Formula & Space group & experiment & Method & Remark & Calculated E$_g$ [eV] \\
\hline
BaCa(O$_2$)$_2$ & #2 & - & evGW0 & - & 6.15 \\
MgGeI$_2$Br$_2$ & #166 & - & HSE06+D3 & - & 2.83 \\
Cs$_2$AgSbCl$_6$ double perovskite & #225 & - & DFT-HSE06 & - & 2.15 \\
melilite-type Dy$_2$Be$_2$GeO$_7$ & - & - & DFT-HSE06 & 4f levels left out & 6.31 \\
Ag$_2$InAlSe$_4$ & #82 & - & HSEsol & - & 1.53 \\
AgMgGaTe$_3$ & #8 & - & DFT-HSE06 & - & 1.06 \\
thortveitite (Sc$_2$Si$_2$O$_7$) & - & - & DFT-r2SCAN & - & 4.95 \\
cubic Ag$_2$MoO$_4$ & - & optical gap = 3.38 eV (the highest of five samples, the lowest being 3.30 eV, at an unstated temperature, by diffuse reflectance, on a powder) & DFT-HSE06 & - & 3.65 \\
MgZnTeSe & #160 & - & DFT-HSE06 & - & 2.45 \\
Ga$_2$GeTe$_4$ & #82 & - & DFT-HSE06 & - & 0.59 \\
Mg$_2$HgS$_3$ & #9 & - & DFT-HSE06 & - & 2.83 \\
AgBiO$_2$ & #11 & - & DFT-HSE06 & - & 2.26 \\